Calculated properties

HfSiC2 in R3m, (11-20) surface, film thickness 8.3 Å; RPBE; ionization potential (IP): 3.63 eV
PbSi3C3Sn, free-standing 2D crystal; DFT (PBE) (remark: doubtful); work function: 4.22 eV
Ge2Bi2Te5 in Cm; DFT (PBE); formation energy from the elements: -0.12 eV atom⁻¹; vs observed: Ge2Bi2Te5 (P-3m1): formation enthalpy = -210 kJ/mol (powder, 298 K, EMF of concentration cells)
rock-salt ZrN in Fm-3m, (110) surface, 13.0 Å film; DFT (PBEsol); DOS near EF (about ±0.2 eV): 0.446 states/eV per atom
Na2MgCl4 in Pbam, (100) surface, 17.2 Å film; DFT (PBEsol); average nearest-neighbour interatomic distance: 2.554 angstrom; geometric slab thickness excluding atomic radii: 16.80 angstrom; min. internuclear distance: 2.384 angstrom
PbO-type iron monotelluride; rev-vdW-DF2; formation energy from the elements: -0.04 eV atom⁻¹
alpha-tantalum metal, (110) surface, film thickness 4.6 Å; DFT (PBEsol); average nearest-neighbour interatomic distance: 2.688 angstrom; geometric slab thickness excluding atomic radii: 2.129 angstrom; min. internuclear distance: 2.688 angstrom
W3GeSi5 in Fmm2, Mo-on-W substitution (next to 1 Ge and 9 Si), 1 out of 9; DFT (PBEsol); DOS near EF (about ±0.4 eV): 0.148 states/eV per atom
ZrNiAl in P-62m, (10-10) surface, film thickness 17.9 Å; r2SCAN meta-GGA; work function: 3.72 eV
ordered W0.5Mo0.5 in Cmmm, (100) surface, film thickness 11.0 Å; DFT (PBE); DOS near EF (about ±0.2 eV): 0.888 states/eV per atom
C-type lutetium pyrosilicate, (110) surface, film thickness 10.6 Å; PW91; electron affinity: 2.35 eV
NbMo3S8 in Pmm2; PBE+D3(BJ); unit-cell parameter a: 3.191 angstrom; lattice parameter b: 11.91 angstrom; unit cell dimension c: 5.529 angstrom
ordered Sc0.75Al0.25N in P-43m, neutral N vacancy defect, 32-atom cell, μi = μi(pure element); revTPSS (remark: doubtful: it includes the strain energy of another functional's geometry); formation energy E_f: 3.81 eV
Ta2ReRu in Fm-3m, (110) surface, 4.5 Å film; DFT (PBE); work function: 4.39 eV
cobalt disilicide in P-3m1, (11-20) surface, film thickness 7.0 Å; DFT (PBE); work function: 4.66 eV; vs observed: CoSi2 (Fm-3m): work function = 4.4 eV
Li3Al2GaO6 in P31m, (10-10) surface, film thickness 4.6 Å; HSE06@PBE; ionization potential (IP): 7.35 eV
Al5InP4As2 in Cm; DFT (PBEsol); mass density: 3.287 g/cm3; average nearest-neighbour interatomic distance: 2.400 angstrom; unit-cell parameter a: 14.69 angstrom; lattice parameter b: 3.960 angstrom; unit cell dimension c: 9.440 angstrom; β angle of the conventional unit cell: 105.6 degrees
M'-YTaO4 in P2/c, (010) surface, 5.4 Å film; DFT (PBEsol); electron affinity: 3.05 eV
ordered Cd0.5Hg0.5S0.5Se0.5 in R3m, (11-20) surface, film thickness 4.3 Å; DFT (PBE); ionization potential (IP): 5.69 eV
Sn2ZnO3 in C2/m; r2SCAN meta-GGA; hole effective mass (harmonic mean over directions): 0.825 m_0
YScInN3 in P3m1, neutral In vacancy defect (site 2 of 2), 36-atom cell, μi = μi(pure element); DFT-LDA (remark: doubtful: it includes the strain energy of another functional's geometry); formation energy E_f: 5.53 eV
ordered Ga0.6Al0.4P0.8As0.2 in Cm, (010) surface, film thickness 7.8 Å; WC (remark: doubtful: it includes the strain energy of another functional's geometry); surface energy: 0.86 J/m²
Ti5MoN6 in C2/m, (100) surface, film thickness 8.9 Å; r2SCAN meta-GGA; surface energy: 2.80 J/m²
ordered Hf0.75Zr0.25SiS in I4mm; PW91 (remark: doubtful: it includes the strain energy of another functional's geometry); ZrSiS–HfSiS mixing energy (P4/nmm endmembers as reference): -0.075 meV/atom